formula  symmetry  system  theory  atomic volume [A^3/atom]  expt.
V2NiO6  P-1  +2% axial strain in the [001] direction  DFT (PBEsol)  10.6  unstrained V2NiO6 (P-1): volume = 10.88 Å³/atom (diffraction)